Crystal & Space group & Case & Method & Remark & Result & measured \\
\hline
monoclinic LuO8ScTa2 & P2 & - & GGA-PBE & - & volume 12.3 Å³/atom & - \\
trigonal CdHgMgTe3 & P3m1 & - & GGA-PBEsol & - & calculated band gap 0.31 eV & - \\
CuAlS2 & I-42d & on the lattice of CuAlSe2 & PW91 & - & calculated band gap 0.96 eV & unstrained CuAlS2 (I-42d): band gap = 3.4 eV \\
trigonal AlNPSb & P3m1 & with the lattice vectors of GaAlNP & GGA-PBEsol & - & lowest optical phonon at the zone centre (negative if imaginary) 49.31 cm⁻¹ & - \\
Mg2Zn2S3Se & P3m1 & +0.8% biaxial strain in the (10-10) plane & r²SCAN & - & mean electron mass 0.22 m_e & - \\
WMo3N2 & Imm2 & +1.5% biaxial strain in the (001) plane & GGA-PBE & - & calculated band gap 0.00 eV & - \\
rhombohedral CoIr & R-3m & (0001)-plane biaxial strain: +1% & GGA-PBE & - & density of states within about 0.4 eV of the Fermi level 1.284 states/eV per atom; largest spin moment on one atom 1.538 μB & - \\
hexagonal SZn & P63mc & - & GGA-PBEsol & - & mean electron mass 0.17 m_e & SZn (phase not stated): electron mass = 0.28 m_e (at Γ) \\
monoclinic GaInNSb & Cm & with the lattice vectors of InAlNSb & optB86b-vdW & doubtful & density of states within about 0.2 eV of the Fermi level 0.237 states/eV per atom & - \\
Si-II & - & [110] axis strained uniaxially by +3% & GGA-PBE & - & volume 15.4 Å³/atom & unstrained Si (Fd-3m): volume = 20.02 Å³/atom (diffraction) \\
L12 Cu3Pd & - & relaxed from Pm-3m & r²SCAN & doubtful: it includes the strain energy of another functional's geometry & energy of formation -0.10 eV/atom & - \\
ZrC & P63/mmc & started as P63/mmc & PET-OMat-S (machine-learned potential) & - & energy of formation -0.73 eV/atom & ZrC (Fm-3m): formation enthalpy = -207.1 kJ/mol (298 K) \\
orthorhombic HfO4Si & Cmmm & - & PET-OMat-S (machine-learned potential) & without LO-TO splitting & top optical phonon 832 cm-1 & HfO4Si (I41/amd): highest zone-centre phonon = 1022 cm⁻¹ (powder, Raman spectroscopy) \\
MnCo7 & P4/mmm & -1.2% biaxial strain in the (001) plane & MEAM (force field) & - & energy relative to the unstrained cell 2.540 meV/atom; mean in-plane stress, positive in tension -3.078 GPa & - \\
tetragonal As3Ga4P & I-42m & (001)-plane biaxial strain: -3% & PET-OMat-S (machine-learned potential) & - & energy relative to the unstrained cell 14.64 meV/atom; mean in-plane stress, positive in tension -3.546 GPa & - \\
trigonal CuO2Zn & P3m1 & - & GGA-PBE & - & density of states within about 0.2 eV of the Fermi level 0.661 states/eV per atom; mean Fermi velocity 2.152 10⁵ m/s & - \\
rhombohedral CsLaTe2 & R-3m & - & GGA-PBEsol & - & calculated smallest direct gap 1.934 eV & - \\
anatase TiO2 & I41/amd & -1% biaxial strain in the (001) plane & GGA-PBE & - & volume 11.6 Å³/atom & unstrained TiO2 (I41/amd): volume = 11.17 Å³/atom (diffraction) \\
trigonal In2NP & P-3m1 & - & r2SCAN+rVV10 & - & energy of formation 0.30 eV/atom & - \\
LaTiO2S & P4/mmm & - & RPBE & - & density of states within about 0.2 eV of the Fermi level 0.389 states/eV per atom & - \\
tetragonal As3CsHg4 & P4/mmm & - & GGA-PBE & without LO-TO splitting & top optical phonon 119 cm-1 & - \\
CdSiN2 & P-6m2 & - & DFT-LDA & - & energy of formation 0.54 eV/atom & - \\
nevskite (BiSe) & P-3m1 & (0001)-plane biaxial strain: -0.5% & GFN1-xTB (tight binding) & - & energy relative to the unstrained cell 0.332 meV/atom; mean in-plane stress, positive in tension -0.365 GPa & - \\
orthorhombic AsGaLa2Pd2 & Imm2 & - & GGA-PBEsol & - & density 7.873 g/cm³; mean distance to the nearest neighbour 2.710 Å; lattice constant a 4.097 Å; lattice constant b 4.196 Å; lattice constant c 15.59 Å; mean distance from the Pd site to its 3 nearest neighbours 2.499 Å & - \\